DFT results

NiInO3 (P31c) by r²SCAN+U -> maximum local moment m_max 1.67 Bohr magnetons, Js 0.00 T, energy of the lowest non-ferromagnetic order relative to the ferromagnetic state -1 meV per magnetic atom
tetragonal Fe₂Ni₂Ir (I4/mmm) by DFT-r2SCAN -> maximum local moment m_max 3.22 Bohr magnetons, Js 1.63 T, Fermi-level spin polarization magnitude 35 %, energy of the lowest non-ferromagnetic order relative to the ferromagnetic state 34 meV per magnetic atom
Ti4Mn4Al (I4mm) by DFT-r2SCAN -> maximum local moment m_max 3.11 Bohr magnetons, Js 0.00 T, Fermi-level spin polarization magnitude 0.00 %, energy of the lowest non-ferromagnetic order relative to the ferromagnetic state -8 meV per magnetic atom
orthorhombic MnPtO₄ (Fdd2) by BEEF-vdW -> maximum local moment m_max 2.39 Bohr magnetons, Js 0.00 T, energy of the lowest non-ferromagnetic order relative to the ferromagnetic state -15 meV per magnetic atom
triclinic Y₂BiNiO₆ (P1) by r²SCAN+U+rVV10 (remark: the magnetic order is undecided) -> maximum local moment m_max 1.68 Bohr magnetons, Js 0.06 T, energy of the lowest non-ferromagnetic order relative to the ferromagnetic state 0.0 meV per magnetic atom
CrSiTeO7 (P1) by r²SCAN+rVV10 -> maximum local moment m_max 2.28 Bohr magnetons, Js 0.00 T, energy of the lowest non-ferromagnetic order relative to the ferromagnetic state -167 meV per magnetic atom
tetragonal copper chromite (I4₁/amd) by r²SCAN+U -> maximum local moment m_max 2.42 Bohr magnetons, Js 0.82 T, energy of the lowest non-ferromagnetic order relative to the ferromagnetic state -90 meV per magnetic atom; vs observed: ordered moment = 2.61 μB (for Cr, the total of its ferrimagnetic and antiferromagnetic components, at 2 K, by neutron diffraction, on a powder), saturation moment per atom = 0.071 μB (tetragonally distorted normal spinel, approximate value)
Ag3F8 (P21/c) by r²SCAN+rVV10 (remark: the magnetic order is undecided) -> maximum local moment m_max 0.55 Bohr magnetons, Js 0.08 T, energy of the lowest non-ferromagnetic order relative to the ferromagnetic state 0.0 meV per magnetic atom
cubic Ti₁₂Mn₁₂N₅ (F-43m) by DFT-r2SCAN (remark: the magnetic order is undecided) -> maximum local moment m_max 2.98 Bohr magnetons, Js 0.24 T, Fermi-level spin polarization magnitude 25 %
monoclinic Cu₂RuO₅ (P2₁) by DFT-r2SCAN -> maximum local moment m_max 0.85 Bohr magnetons, Js 0.05 T, Fermi-level spin polarization magnitude 25 %
monoclinic HoCu₂O₄ (C2/c) by DFT-r2SCAN (remark: 4f moments left out) -> maximum local moment m_max 0.57 Bohr magnetons, Js 0.00 T, energy of the lowest non-ferromagnetic order relative to the ferromagnetic state -4 meV per magnetic atom
orthorhombic LiSr₆Cu₂O₉ (Immm) by r²SCAN+U (remark: the magnetic order is undecided) -> maximum local moment m_max 0.34 Bohr magnetons, Js 0.00 T
hexagonal Mo₂CoAs₃ (P6₃/mmc) by r²SCAN+rVV10 (remark: the magnetic order is undecided) -> maximum local moment m_max 0.17 Bohr magnetons, Js 0.00 T, Fermi-level spin polarization magnitude 0.00 %, energy of the lowest non-ferromagnetic order relative to the ferromagnetic state -1 meV per magnetic atom
orthorhombic Fe₄CoPd₆Pt₇ (Amm2) by DFT-r2SCAN -> maximum local moment m_max 3.57 Bohr magnetons, Fermi-level spin polarization magnitude 40 %
CuNbCO5 (Pbca) by r²SCAN+rVV10 -> maximum local moment m_max 0.66 Bohr magnetons, Js 0.00 T, energy of the lowest non-ferromagnetic order relative to the ferromagnetic state -41 meV per magnetic atom
orthorhombic LiMo₂O₄ (Imma) by r²SCAN+U -> maximum local moment m_max 1.69 Bohr magnetons, Js 0.00 T, energy of the lowest non-ferromagnetic order relative to the ferromagnetic state -104 meV per magnetic atom